Simulation summary

1. Ba4SnS5 (I4/m): DFT-PBEsol V/N 30 A^3/atom
2. NbW3S6Se2 (P3m1), neutral W vacancy (site 3 of 3), 48-atom cell: DFT (LDA) density of states N(E) averaged over approximately EF ± 0.4 eV 0.360 states/eV per atom
3. SnCu2Cl6 (R-3, no. 148): vdW-DF-cx G_VRH 11.93 GPa, Young's modulus E in the Hill approximation 30.42 GPa, C11 55.77 GPa, C12 23.71 GPa, C13 8.89 GPa
4. ordered AlP0.5As0.5 (P4/mmm, no. 123): MACE-MPA-0 (machine-learned potential) C44 40.60 GPa, isotropic Poisson ratio (VRH) 0.291, polycrystalline longitudinal sound velocity 6.452 km s⁻¹, transverse acoustic velocity vT in polycrystalline form 3.502 km s⁻¹, Debye characteristic temperature from elastic data 450.4 K
5. Ag4Au4Pd (001) surface (I4/mmm, no. 139), 8.0 Å thin film: DFT-r2SCAN surface energy per unit area 1.1 J/m2
6. BiNbZr3 (001) surface (C2/m, no. 12), 11.0 Å thin film: r²SCAN+SOC density of states N(E) averaged over approximately EF ± 0.2 eV 1.306 states/eV per atom
7. Zr2N2S (P-3m1, no. 164): DFT-r2SCAN V/N 15 A^3/atom; vs observed: volume 14.43 Å³/atom (diffraction)
8. MoTaAs2 (10-10) surface (P-3m1, no. 164), 8.6 Å thin film: HISS+SOC workfunction 4.8 eV